Simulation summary

At the TM level, ScAgNiGa in P-6m2 shows a calculated band gap E<sub>g</sub> of 0.0 eV. At the DFT-PBEsol level, Sn<sub>5</sub>C<sub>3</sub>Si<sub>2</sub> in Imm2 shows a cell volume per atom of 20 Å³ per atom. According to DFT (LDA), Sb<sub>2</sub>Ga<sub>2</sub>Se<sub>3</sub>Te<sub>3</sub> in P2/m (sheared by +3.6% between the [010] and [100] axes) has a D(E) averaged from about 0.2 eV below to about 0.2 eV above E<sub>F</sub> of 0.349 states/eV per atom. At the rigid-ion Morse (force field) level, Al<sub>4</sub>Si<sub>3</sub>GeO<sub>14</sub> in R-3m shows a bulk modulus B<sub>0</sub> of 244 GPa. At the mBJ level, Sc<sub>4</sub>P<sub>2</sub>SbAsO<sub>16</sub> in Immm (-2.4% [010] uniaxial strain) shows a calculated band gap E<sub>g</sub> of 2.6 eV. At the GFN1-xTB (tight binding) level, HfZrMo<sub>2</sub>S<sub>4</sub>Se<sub>4</sub> in C2/m (remark: doubtful: it relaxed to a cell whose proportions differ from the given one's by over 8%) shows a D(E) averaged from about 0.4 eV below to about 0.4 eV above E<sub>F</sub> of 0.428 states/eV per atom. At the rev-vdW-DF2 level, GePtS<sub>3</sub>Se in Pm shows a bulk modulus B<sub>0</sub> of 43 GPa. According to DFT-PBEsol, Pd<sub>3</sub>InSn<sub>2</sub> in P6<sub>3</sub>/mmc has a formation energy of -0.5 eV per atom. At the DFT-HSE06 level, GeTiO<sub>3</sub> in Pm-3m shows a cell volume per atom of 11 Å³ per atom. At the rev-vdW-DF2 level, RbKPb<sub>2</sub>Sb<sub>2</sub> in P3m1 shows a calculated minimum direct band gap of 0.630 eV. According to DFT-r2SCAN, In<sub>5</sub>N<sub>2</sub>P<sub>2</sub>Sb in I-4m2 has a formation energy of 0.0 eV per atom. At the DFT (LDA) level, BaVF<sub>6</sub> in R-3 (remark: doubtful: it includes the strain energy of another functional's geometry) shows a formation energy of -3.7 eV per atom. At the MS-PBEl level, ordered Nb<sub>0.75</sub>Ta<sub>0.25</sub>Mo in P4/mmm (remark: doubtful: it includes the strain energy of another functional's geometry) shows a formation energy of -0.1 eV per atom. According to EAM (force field), TaWCoAl<sub>6</sub> in P2 has a lowest zone-centre optic mode frequency (negative when imaginary) of -66.84 cm^-1. According to rev-vdW-DF2, SeO3 in P-421c has a cell volume per atom of 15 Å³ per atom. Measurements on it find a volume of 15.32 Å³/atom (diffraction). According to PET-OMat-S (machine-learned potential), hexagonal Cr<sub>2</sub>N has a cell volume per atom of 10 Å³ per atom. Measurements on it find a volume of 9.97 Å³/atom (diffraction). At the DFT-PBEsol level, CrCo<sub>2</sub> in Pnma shows a θ<sub>D</sub> from elastic constants of 635.3 K. At the r2SCAN+rVV10 level, Ga<sub>2</sub>Ge<sub>3</sub>S<sub>3</sub>Te<sub>3</sub> in R3m shows a D(E) averaged from about 0.4 eV below to about 0.4 eV above E<sub>F</sub> of 0.210 states/eV per atom. According to MACE-MPA-0 (machine-learned potential), Fe<sub>6</sub>PtPd in Fm-3m (+0.5% [001] uniaxial strain) has a cell volume per atom of 13 Å³ per atom. According to PET-OMAD-S (machine-learned potential), PtF<sub>3</sub> in P321 has a cell volume per atom of 15 Å³ per atom. According to EAM (force field), TiCu<sub>4</sub> in I4/m (under biaxial strain of +4.5% in the (001) plane) has a strain energy E<sub>s</sub> of 2.341 meV per atom and an average of the two in-plane principal stresses (tension taken as positive) of -0.136 GPa. According to DFT-PBEsol, Hf<sub>6</sub>Zn<sub>4</sub>InPb in I4/mmm (under biaxial strain of +3% in the (001) plane) (remark: doubtful) has a strain energy E<sub>s</sub> of 12.39 meV per atom. According to DFT (LDA), Sc<sub>3</sub>CoAu<sub>2</sub> in P4/mmm has a magnetic moment of 0.0 μ_B/atom. At the DFT-PBEsol level, ordered In<sub>0.75</sub>Al<sub>0.25</sub>B<sub>2</sub> in P6/mmm (remark: without LO-TO splitting) shows a highest-frequency Γ mode without LO–TO splitting of 789 cm^-1. At the SevenNet-0 (machine-learned potential) level, Nb<sub>2</sub>Cr<sub>2</sub>CN<sub>2</sub> in Imm2 shows a formation energy of -0.5 eV per atom. At the DFT-PBEsol level, BaPdAuGa in R3m shows a lowest zone-centre optic mode frequency (negative when imaginary) of 59.35 cm^-1. At the CHGNet 0.3.0 (machine-learned potential) level, Sc2HfTiRu2Co2 in P4mm (+3.38% shear strain between [001] and [110]) shows a strain energy E<sub>s</sub> of 0.866 meV per atom and a shearing stress of 0.557 GPa. At the PET-MAD-S 1.6 (machine-learned potential) level, Cs<sub>3</sub>RhF<sub>6</sub> in Fm-3m (remark: without LO-TO splitting) shows a highest-frequency Γ mode without LO–TO splitting of 531 cm^-1. According to SevenNet-l3i5 (machine-learned potential), HfTiNi in Pnma has a Hill-averaged shear modulus G<sub>H</sub> of 21.73 GPa, a Young's modulus E in the Hill approximation of 62.08 GPa, a ν<sub>H</sub> of 0.428, an isotropic aggregate V<sub>P</sub> of 4.268 km/s, a speed of sound (shear waves, polycrystal) of 1.512 km/s and a θ<sub>D</sub> from elastic constants of 200.5 K. According to DFT-PBEsol, Mn2Fe3Zn3 in Pmmm has a magnetic moment of 1.5 μ_B/atom. According to OFR2, Sc2TaCo in Imm2 has a D(E) averaged from about 0.2 eV below to about 0.2 eV above E<sub>F</sub> of 0.824 states/eV per atom and a ⟨v<sub>F</sub>⟩ of 2.738 10⁵ m/s. According to DFT-r2SCAN, NbPt<sub>5</sub>Zn<sub>2</sub> in I4/mmm (under biaxial strain of -3% in the (001) plane) has a length of lattice vector a of 3.847 Å, a cell parameter along the c axis of 15.82 Å, a crystal density of 17.01 g/cm3, a mean distance to the closest neighbouring atom of 2.683 Å, a d<sub>min</sub>(Zn–first shell) of 2.670 Å and a longest Zn bond length in the first coordination shell of 2.769 Å.